DFT results

We ran PBEsol on ordered Ga1.5Al0.5O3 (space group Cm) (+3% axial strain along [001] at fixed cross-section) and found that its theoretical smallest valence-to-conduction band gap at the same k-point is 2.625 eV. Experimentally, Ga1.5Al0.5O3 (alloy, monoclinic beta, C2/m) has a band gap of 5.15 eV (film, XPS energy loss onset).
We ran SCAN on the lithium vanadium oxide Li8VO6 (space group R-3) and found that its total magnetic moment per atom is 0.1 μB per atom.
We ran r2SCAN+D3(BJ)-ATM on SbI3Cl8 (space group P-1) and found that its V/N is 32 Å³ per atom. Measurements on SbI3Cl8 (P-1) find a volume of 31.29 Å³/atom (diffraction).
When ordered Ga0.75Al0.25N (space group Cm) (Cm-ordered, unlike-pair fraction 42%) is calculated with PET-MAD-S 1.6 (machine-learned potential), the formation energy from the elements is -0.9 eV atom⁻¹.